First-principles data

Na<sub>4</sub>SiCN<sub>4</sub> in #12 by PBEsol → calculated bandgap energy 1.1 eV
Sc<sub>2</sub>Pt<sub>4</sub>AlSi in #38 by r2SCAN → cell length a 7.103 Å, unit cell dimension b 3.576 Å, lattice constant c 10.15 Å
(100) AgZnPS<sub>4</sub> surface in #82, 14.2 Å thick film by r2SCAN → calculated smallest direct gap 2.775 eV [measured: bulk AgZnPS4 (Pna21): optical gap = 2.76 eV (at an unstated temperature)]
YSc3Pt4Ag4 in Cm by PBEsol → atomic volume 18 Å3/atom